DFT results

Co2HfAl (Fm-3m) was studied in r2SCAN, where its magnetic moment equals 0.00 μB/atom. Experimentally, it has a saturation moment per atom of 0.205 μB.

Within r2SCAN, Li13Zn11N12 (Pmm2) is found to have a magnetic moment of 0.00 μB/atom.

Within r2SCAN+rVV10, BaPaReN4 (P4/nmm) is found to have a magnetic moment of 0.00 μB/atom.

NaCaSn3GeAs4 (R-3m) was studied in r2SCAN+rVV10, where its magnetic moment equals 0.00 μB/atom.

Within r2SCAN, RbKAl2Ta2O6F6 (Cm) is found to have a magnetic moment of 0.00 μB/atom.

Within r2SCAN, NaLiSiB3 (P63mc) is found to have a magnetic moment of 0.00 μB/atom.

LiCuO2 (Pnma) was studied in PBE0, where its magnetic moment equals 0.00 μB/atom.

Within r2SCAN, Ba7Hf4Nb2O18N (I4/mmm) is found to have a magnetic moment of 0.02 μB/atom.

TlLa3Mo6O24 (P1) was studied in r2SCANh, where its magnetic moment equals 0.00 μB/atom.

CaCrTeO6 (P-31c) was studied in r2SCAN, where its magnetic moment equals 0.00 μB/atom.

Ti3Au2Al4 (I4/mmm) was studied in r2SCAN, where its magnetic moment equals 0.00 μB/atom.

Within r2SCAN, GaSnI4 (C2/m) is found to have a magnetic moment of 0.00 μB/atom.